niobium(III) nitride (NbN) (Cm, monoclinic)
functional: PBEsol
volume: 11.7 Å³ per atom
measured: NbN (Fm-3m): volume = 10.52 Å³/atom (diffraction)

Zr₄PtCu (P4/mmm, tetragonal)
functional: HSE06
volume: 19.8 Å³ per atom

Rh₂Sb (Fm3̄m, cubic)
functional: SevenNet-l3i5 (machine-learned potential)
volume: 18.4 Å³ per atom
measured: Rh2Sb (Pnma): volume = 15.89 Å³/atom (diffraction)

K2CdGeS4 (C2)
functional: PET-OMAD-S+D3(BJ) (machine-learned potential)
bulk modulus: 28 GPa

TaV₃Pt₄Al₄ (P4̄3m, cubic)
functional: HISS
calculated band gap: 1.40 eV

CsLiCdO₂ (C2/m, monoclinic)
functional: HISS+SOC
calculated band gap: 3.58 eV

AgAl₃ (Pmmm, orthorhombic), lattice fixed to that of NiAl₃
functional: LDA
remark: without LO-TO splitting
top optical phonon: 423 cm⁻¹

TaWS₄ (P1, triclinic)
functional: rVV10
density of states within about 0.4 eV of the Fermi level: 0.470 states/eV per atom

YCu₃P (I4mm, tetragonal)
functional: LDA
density of states within about 0.2 eV of the Fermi level: 0.381 states/eV per atom

Ti₃NbMoSi₃ (P4mm, tetragonal)
functional: r2SCAN
volume: 15.3 Å³ per atom

PbZn₃Se₂Te₂ (Pm, monoclinic)
functional: r2SCAN
volume: 28.4 Å³ per atom

monoclinic tungsten diphosphide
functional: SG4
volume: 14.3 Å³ per atom
measured: volume = 14.60 Å³/atom (diffraction)

BaTiP2O8 (P-3m1)
functional: BEEF-vdW
remark: doubtful
hole mass (harmonic mean over directions): 3.176 m_e

AuAgBr₆ (R3̄, rhombohedral)
functional: PBEsol
remark: without LO-TO splitting
top optical phonon: 205 cm⁻¹

CaCo₂SiGa (I4mm, tetragonal), lattice fixed to that of CaCo₂SiSb
functional: HSE06
remark: without LO-TO splitting
top optical phonon: 424 cm⁻¹

brownmillerite Sr2In2O5 (Ima2), -2.4% biaxial strain in the (100) plane
functional: r2SCAN
remark: without LO-TO splitting
top optical phonon: 756 cm⁻¹